Computed values

Calculations on InGaAl2Sb4 in Pmm2 (at 1 GPa) with DFT (PBE) yield a theoretical smallest direct gap of 0.420 eV.

Measurements on HfSiO4 (amorphous) find a band gap of 6.0 eV. With HSE06@PBE, we obtain for hafnium(IV) silicate (HfSiO4) in Fmmm a theoretical band gap of 5.90 eV.

With DFT (LDA), we obtain for Ti4CoAlN2 in P-6m2 a density of states within about 0.2 eV of the Fermi level of 0.743 states/eV per atom.

Calculations on BAl5P6 in Cm with DFT (PBE) yield a theoretical band gap of 1.08 eV.

With LDA+U, we obtain for Sc2Ti2O7 in C2/m a volume of 12.9 Å³/atom.

With CHGNet 0.3.0 (machine-learned potential), we obtain for Mg5ZnO6 in C2/m (uniaxially strained by -3.6% along [100]) a volume of 9.6 Å³/atom.

With DFT (PBE), we obtain for LiAuCl2 in P3m1 a formation energy of -0.86 eV/atom.

Calculations on Sn3GeSi2N8 in Pm (+1.2% biaxial strain in the (001) plane) with DFT (PBEsol) yield a volume of 13.6 Å³/atom.

Calculations on indium(II) telluride (InTe) in C2/m (in the unit cell of InSe) with PBE+D3(BJ) yield a mean distance to the nearest neighbour of 2.773 Å and a mean distance from the Te site to its 3 nearest neighbours of 2.837 Å.

In the lab, SnO (P4/nmm) shows a volume of 18.13 Å³/atom (296 K, diffraction). With rVV10, we obtain for tin(II) oxide (SnO) in Cmce a volume of 18.8 Å³/atom.

Calculations on In4Se3S in P-6m2 with PET-MAD-S 1.6+D3(BJ) (machine-learned potential) yield a formation energy of -0.69 eV/atom.

With DFT (LDA), we obtain for CSi7 in P3m1 (under 1.5 GPa) a density of states within about 0.2 eV of the Fermi level of 0.103 states/eV per atom.

Calculations on Ru2CoNiAl4 in R-3m (+3.6% uniaxial strain along [0001], other dimensions held) with DFT (PBE) yield a density of states within about 0.2 eV of the Fermi level of 0.231 states/eV per atom, an energy relative to the unstrained cell of 15.89 meV/atom and a uniaxial stress, positive in tension of 10.74 GPa.

Experiment gives TlBr (Pm-3m) a volume of 31.52 Å³/atom (diffraction). With DFT (PBEsol), we obtain for CsCl-type thallium monobromide a volume of 29.8 Å³/atom.

Measurements on As (R-3m) find a volume of 21.33 Å³/atom (78 K, diffraction). With DFT (PBE), we obtain for α-arsenic a volume of 22.6 Å³/atom.

With MACE-MPA-0 (machine-learned potential), we obtain for lead zirconate titanate 50/50 (Pb2ZrTiO6) in Pmm2 (-0.5% (001) biaxial strain) (remark: doubtful: it relaxed to a cell whose proportions differ from the given one's by over 8%) an energy relative to the unstrained cell of 0.138 meV/atom and a mean in-plane stress, positive in tension of -0.290 GPa.

Calculations on Zn2SnGeN4 in Pc with PET-OMat-S+D3(BJ) (machine-learned potential) yield a formation energy of -0.22 eV/atom.

Calculations on Ta3Mo in P2/m (in the unit cell of W3Mo) with DFT (PBEsol) yield a density of states within about 0.2 eV of the Fermi level of 0.932 states/eV per atom.

Experimentally, unstrained ZnS (4-layer polytype, P63mc) has a volume of 19.81 Å³/atom (diffraction). With PET-OMat-S+D3(BJ) (machine-learned potential), we obtain for 4H-zinc monosulfide (+1% (0001) biaxial strain) a volume of 19.7 Å³/atom.

With DFT (PBEsol), we obtain for Hf3Zr2CN4 in Immm (+1.2% (001) biaxial strain) a density of states within about 0.2 eV of the Fermi level of 0.293 states/eV per atom, an energy relative to the unstrained cell of 5.621 meV/atom and a mean in-plane stress, positive in tension of 6.412 GPa.

With HSE06@PBE, we obtain for Cs2NaAuCl6 in I4/mmm (+2.4% biaxial strain in the (110) plane, other dimensions held) a theoretical band gap of 2.27 eV.

Calculations on InGaPAs in P3m1 (uniaxially strained by +0.75% along [0001]) with DFT (PBEsol) yield a lowest optical phonon at the zone centre (negative if imaginary) of 52.94 cm⁻¹.

In experiments on GaSb (F-43m), the formation enthalpy is -9.9 kcal/mol (298 K). With DFT (PBE), we obtain for gallium(III) antimonide (GaSb) in Pmmn a formation energy of 0.03 eV/atom.

When PbS0.5Se0.5 (alloy, Fm-3m) is measured, the band gap is 0.33 eV (300 K). With rev-vdW-DF2, we obtain for Pb2SSe in P4/nmm a theoretical smallest direct gap of 0.330 eV.

With DFT (PBEsol), we obtain for half-Heusler YNiBi in F-43m (-3% (001) biaxial strain) a volume of 20.8 Å³/atom.

With HSE06@PBE, we obtain for thallium monofluoride (TlF) in Fm-3m a theoretical smallest direct gap of 3.281 eV.

Calculations on TiPtS4 in P2/m with PBE+D3(BJ) yield a volume of 18.2 Å³/atom.

Calculations on Ga2AlSb3 in P3m1 (P3m1-type order, 17% pairs of dissimilar atoms) with PBE+D4 yield a theoretical band gap of 0.26 eV.

With DFT (PBE), we obtain for KNaF2 in R-3m (strained +6.75% in shear between [11-20] and [0001]) a theoretical band gap of 5.93 eV.

With DFT (PBE), we obtain for Sc2In in P6_3/mmc (-0.5% (11-20) biaxial strain) a density of states within about 0.2 eV of the Fermi level of 1.337 states/eV per atom, an energy relative to the unstrained cell of 0.322 meV/atom and a mean in-plane stress, positive in tension of -0.621 GPa.

Calculations on Pb2ZrSnO6 in Cm with vdW-DF2 yield a hole mass (harmonic mean over directions) of 1.905 m_e.

Measurements on PbTiO3 (P4mm) find a volume of 12.62 Å³/atom (298 K, diffraction). Calculations on cubic perovskite lead(II) titanate (optimization started from an orthorhombic Pmmm cell) with SevenNet-0 (machine-learned potential) yield a volume of 12.5 Å³/atom.